DFT results

Ti₃W₄C₇ (P6₃/mmc)
functional: DFT-r2SCAN
atomic volume: 10 Å³/atom

SmPd₂Pb(1 1 0) surface (Fm-3m)
functional: DFT-r2SCAN
workfunction: 3.3 eV

FeWO4 (P-1)
functional: r²SCAN+U
incompressibility: 151 GPa
lab value: FeWO4 (P2/c): bulk modulus 136 GPa (powder, high-pressure XRD to 20 GPa)

PtAs₂ (Pbca)
functional: DFT-HSE06
computed direct band gap: 0.93 eV
computed fundamental gap including spin–orbit effects: 0.46 eV
lab value: PtAs2 (Pa-3): band gap 0.8 eV (polycrystal, thermal gap, approximate, sintered sample, from 700-1000 K data, resistivity vs temperature)

LiCo3B2 (P6/mmm), (11-20) surface
functional: DFT-r2SCAN
workfunction: 4.3 eV

BeTeO₄ (I-4)
functional: DFT-r2SCAN
atomic volume: 15 Å³/atom

W4H(N2)(N3)23 (P1)
functional: HSE06+D3
heat of formation: 0.7 eV atom⁻¹

Mn2GaN (P63/mmc)
functional: SCAN
max. atomic moment: 2.93 μ_B
magnetization: 0.00 T
magnitude of the spin polarization at the Fermi level: 0.00 %
E(lowest non-FM order) − E(FM): -164 meV per magnetic atom